First-principles data

Task: estimate the TPSS result for yttrium oxide (Pbcn, No. 60) (remark: doubtful: it includes the strain energy of another functional's geometry).
Answer: formation energy per atom -3.6 eV atom⁻¹
In experiments on Y2O3 (Ia-3), the formation enthalpy is -1905.3 kJ/mol (298 K).

Q: What does rVV10 give for C13H10N4O5 (C2) (+3% biaxial strain in the (010) plane) (remark: doubtful)?
A: The harmonic average of the effective mass of holes over crystal directions is 4.699 m₀.

Task: estimate the optB86b-vdW result for ScCo2 (Fd-3m) (on the lattice of UCo2).
Answer: DOS within ~0.2 eV of E_F 1.286 states/eV per atom, spin polarization P close to the Fermi level -32.11 % and largest on-site spin moment 0.917 μB

Task: estimate the r²SCAN result for Hf2Se3 (C2/m).
Answer: Θ_D (elastic) 265.7 K

Q: What does rev-vdW-DF2 give for carbon diselenide (Pnma, No. 62) (remark: doubtful)?
A: The m_e* is 1.40 m₀.

Q: What does PET-OMAD-S (machine-learned potential) give for Ag2BaGeSe2Te2 (Fmm2, No. 42)?
A: The lowest optical phonon frequency at Γ (imaginary shown as negative) is -41.18 cm^-1.

Task: estimate the r²SCAN result for Ba2Cu2BiAs (P-6m2) (at 1 GPa).
Answer: cell volume per atom 27 Å3/atom

Q: What does HSE06 give for Sr2CdPBi (P21/m, No. 11)?
A: The computed E_g is 0.5 eV.

Q: What does optB88-vdW give for ZnAl2Se4 (R3m)?
A: The cell volume per atom is 24 Å3/atom.
In the lab, ZnAl2Se4 (I-4) shows a volume of 23.58 Å³/atom (diffraction).

Task: estimate the GW (G0W0@r²SCAN) result for seifertite (SiO2) (Pbcn).
Answer: computed direct gap E_g,dir 9.089 eV
As measured, SiO2 (P42/mnm) has an optical gap of 8.75 eV (single crystal, 290 K, optical absorption threshold).

Q: What does r²SCAN give for CuYSi (P4/nmm, No. 129) (remark: without LO-TO splitting)?
A: The top zone-centre optical mode is 312 cm^-1.

Q: What does PET-OMat-S (machine-learned potential) give for AlPt2Ti (P4/mmm, No. 123)?
A: The lowest optical phonon frequency at Γ (imaginary shown as negative) is 75.22 cm^-1.

Q: What does GW (G0W0@HSE06) give for BiCuRb2Cs3Sb (R3m, No. 160)?
A: The computed direct gap E_g,dir is 1.935 eV.

Q: What does vdW-DF-C09 give for Al2HgNi3 (P4/mmm, No. 123) (on the lattice of Ni3ZnAl2)?
A: The computed E_g is 0.0 eV.

Q: What does WC give for Mn3As (P6322, No. 182) (remark: not the ground state)?
A: The DOS within ~0.2 eV of E_F is 0.781 states/eV per atom, the spin polarization P close to the Fermi level is 29.22 % and the largest on-site spin moment is 2.058 μB.

Q: What does r²SCAN give for HgCu2SiO4 (Pmn21, No. 31)?
A: The cell volume per atom is 12 Å3/atom.